Simulation summary

Task: estimate the DFT-r2SCAN result for purple plague (AuAl2) (ε_[111] = -0.5%, uniaxial).
Answer: unit-cell parameter a 6.006 Å, density 7.694 g/cc, average nearest-neighbor distance ⟨d_NN⟩ 2.596 Å, shortest Al–X distance (X in the first shell) 2.596 Å, d_max from Al to its first coordination shell 2.602 Å and average lateral strain 0.141 %
As measured, unstrained AuAl2 (C1, Fm-3m) has a density of 7.5 g/cm³. As measured, unstrained AuAl2 (face-centred cubic, Fm-3m) has a = 6 Å.

Task: estimate the DFT-PBE result for tetragonal AgAs2BaRh (I-4m2) (under biaxial strain of +3% in the (001) plane).
Answer: unit-cell parameter a 4.562 Å, density 7.183 g/cc, average nearest-neighbor distance ⟨d_NN⟩ 2.801 Å, shortest As–X distance (X in the first shell) 2.613 Å, d_max from As to its first coordination shell 2.613 Å and strain perpendicular to the (001) plane -5.421 %

Task: estimate the DFT (LDA) result for trigonal ordered ZnS0.75Se0.25 (P3m1) (ε_[0001] = +2%, uniaxial).
Answer: unit-cell parameter a 3.768 Å, lattice parameter c 12.66 Å, density 4.657 g/cc, average nearest-neighbor distance ⟨d_NN⟩ 2.317 Å, shortest Se–X distance (X in the first shell) 2.374 Å and d_max from Se to its first coordination shell 2.432 Å

Task: estimate the DFT-PBEsol result for monoclinic Cu5In3O4 (Cm) (under biaxial strain of -1% in the (010) plane).
Answer: unit-cell parameter a 5.849 Å, b-axis lattice constant 6.254 Å, lattice parameter c 10.14 Å, density 6.503 g/cc, average nearest-neighbor distance ⟨d_NN⟩ 1.914 Å and shortest O–X distance (X in the first shell) 1.779 Å

Task: estimate the DFT-PBEsol result for Ga2AsSb (P3m1).
Answer: unit-cell parameter a 4.154 Å, lattice parameter c 6.851 Å, density 5.453 g/cc and average nearest-neighbor distance ⟨d_NN⟩ 2.507 Å

Q: What does PBE+D3(BJ) give for MgHgI4 (P-4m2)?
A: The unit-cell parameter a is 4.355 Å, the lattice parameter c is 12.63 Å, the density is 5.077 g/cc and the average nearest-neighbor distance ⟨d_NN⟩ is 2.792 Å.

Task: estimate the DFT-PBEsol result for orthorhombic PdSSe (Pca2_1).
Answer: unit-cell parameter a 5.618 Å, lattice parameter c 5.710 Å, density 6.079 g/cc, average nearest-neighbor distance ⟨d_NN⟩ 2.277 Å, shortest Pd–X distance (X in the first shell) 2.326 Å and d_max from Pd to its first coordination shell 2.447 Å

Q: What does DFT-PBE give for rhombohedral LiMn6P4 (R-3m)?
A: The unit-cell parameter a is 4.988 Å and the lattice parameter c is 18.22 Å.

Q: What does DFT-r2SCAN give for tetragonal Se4Ti5 (I4/m) (under biaxial strain of -0.75% in the (001) plane)?
A: The unit-cell parameter a is 9.607 Å, the lattice parameter c is 3.512 Å, the density is 5.688 g/cc, the average nearest-neighbor distance ⟨d_NN⟩ is 2.589 Å, the shortest Ti–X distance (X in the first shell) is 2.579 Å and the d_max from Ti to its first coordination shell is 2.838 Å.

Task: estimate the DFT-PBEsol result for cubic Co3Pt (Pm-3m) (external pressure of 5 GPa).
Answer: unit-cell parameter a 3.581 Å, density 13.45 g/cc, average nearest-neighbor distance ⟨d_NN⟩ 2.532 Å, shortest Pt–X distance (X in the first shell) 2.532 Å, d_max from Pt to its first coordination shell 2.532 Å and volume strain ε_V -1.954 %
In the lab, Co3Pt (Pm-3m) at ambient pressure shows a = 3.664 Å.

Task: estimate the DFT-PBE result for Hf3ZrO8 (P-4m2) (+1% biaxial strain in the (110) plane).
Answer: unit-cell parameter a 3.608 Å, lattice parameter c 10.59 Å, density 9.093 g/cc, average nearest-neighbor distance ⟨d_NN⟩ 2.067 Å, shortest Zr–X distance (X in the first shell) 2.074 Å and d_max from Zr to its first coordination shell 2.074 Å

Q: What does DFT-r2SCAN give for MgGe2O5 (P-1)?
A: The unit-cell parameter a is 5.078 Å, the b-axis lattice constant is 5.495 Å, the lattice parameter c is 6.729 Å, the density is 5.116 g/cc and the average nearest-neighbor distance ⟨d_NN⟩ is 1.817 Å.